First-principles data

| crystal | space group | functional | volume [Å³/atom] | experiment |
|---|---|---|---|---|
| Ag₂MgO₄ | I4₁/a | r2SCAN | 11.4 | - |
| MnFe₁₄Co | R3m | r2SCAN | 11.8 | - |
| B19 MoIr | - | revTPSS | 14.6 | volume = 14.64 Å³/atom (diffraction) |
| NbNi₂B₂ | I4/mmm | r2SCAN | 9.7 | - |
| Co₅Sn₇ | I4mm | r2SCAN | 17.7 | - |
| ZrNi₄Sn | F4̄3m | r2SCAN | 13.5 | - |
| Cu₂CdSiO₄ | I4̄ | HSE06 | 11.6 | - |
| SrCa₂O₃ | P3̄m1 | r2SCAN | 14.9 | - |